Simulation summary

GaSb (P4_2/mnm, tetragonal), neutral Sb vacancy defect, 32-atom supercell, Ga-rich conditions by rSCAN (remark: doubtful: it includes the strain energy of another functional's geometry) => ΔE_f 2.5 eV
Nb, substitutional Fe, 1/32 substitution by r²SCAN => electronic density of states near the Fermi level (within about 0.4 eV) 1.280 states/eV per atom
TaRhNi4 (F-43m, cubic), neutral antisite Ta on the Ni sublattice, 24-atom host supercell, chemical potentials taken from the elemental phases by BLYP (remark: doubtful: it includes the strain energy of another functional's geometry) => ΔE_f 1.1 eV
SnO (Pca2_1, orthorhombic), 2D slab, layer count 1 by r²SCAN+SOC => calculated band gap E_g 3.0 eV [lab value: SnO (P4/nmm): optical gap = 4.2 eV (nanostructure, 1 layer, electron energy-loss onset)]
MnAuZn2 (I-4m2, tetragonal), (100) surface, thickness t = 6.0 Å by vdW-DF2 => net spin moment 1.0 μB/atom
beta1-Cu3Al by AM05 => electronic density of states near the Fermi level (within about 0.4 eV) 0.273 states/eV per atom
SnPO3F (P2_1/c, monoclinic) by r²SCAN+rVV10 => lattice constant a 4.623 Å, unit cell dimension b 12.44 Å, lattice parameter c 6.099 Å, ρ 4.144 g/cm^3, mean distance to the closest neighbouring atom 1.629 Å, β (conventional cell) 98.11 deg [lab value: a = 4.621, b = 12.644, c = 6.194 Å (crystal structure determination, on the paper's own axes)]
Hf3TaS2Te5Se (Pm, monoclinic) by HSE06+D3(BJ) => electronic density of states near the Fermi level (within about 0.4 eV) 0.289 states/eV per atom
Mn8Co (I4/mmm, tetragonal) by HSEsol (remark: not the ground state; doubtful: the cells may be in different spin or electronic states, so their differences needn't come from the stated change) => electronic density of states near the Fermi level (within about 0.2 eV) 0.794 states/eV per atom
Y6Zn5Al (Cmmm, orthorhombic), (010) surface, thickness t = 15.0 Å by PET-OMAD-S (machine-learned potential) => γ_surf 1.0 J/m2
Hg7STe6 (I-4m2, tetragonal), substitutional vanadium on the Hg site (site 4 of 4), 1/14 substitution by r²SCAN => ΔE_sub 0.0 eV
FeCo2Ni2 (P-1, triclinic) by SOGGA => electronic density of states near the Fermi level (within about 0.4 eV) 1.138 states/eV per atom, DOS spin polarization near E_F -55.17 %, maximum local spin moment 2.484 μ_B
tetragonal Mg2TiO4, substitutional Zr on the Ti site, 1/4 substitution by HSE (remark: doubtful: it includes the strain energy of another functional's geometry) => ΔE_sub -0.4 eV
titanite-type CaGe2O5 (C2/c, monoclinic), substitutional Ta on the Ge site (6-fold site), 1/8 substitution by PET-MAD-S 1.6 (machine-learned potential) => ΔE_sub -3.8 eV
Ti4V9 (R-3m, rhombohedral), neutral Ti vacancy defect (16-fold site), 52-atom supercell, Ti-rich conditions by LDA (remark: doubtful: it includes the strain energy of another functional's geometry) => ΔE_f 4.2 eV
CaMoO4 (C2/m, monoclinic), substitutional Bi on the Ca site (site 1 of 2), 1/4 substitution by DD-r²SCANH => calculated largest eigenvalue gap in the neighborhood of the Fermi level 3.148 eV, calculated E_gap (HOMO-LUMO) 3.068 eV, net spin magnetisation per cell 1 μ_B, maximum local spin moment 0.190 μ_B [lab value: undoped CaMoO4 (I41/a): band gap = 3.87 eV (powder, optical band gap)]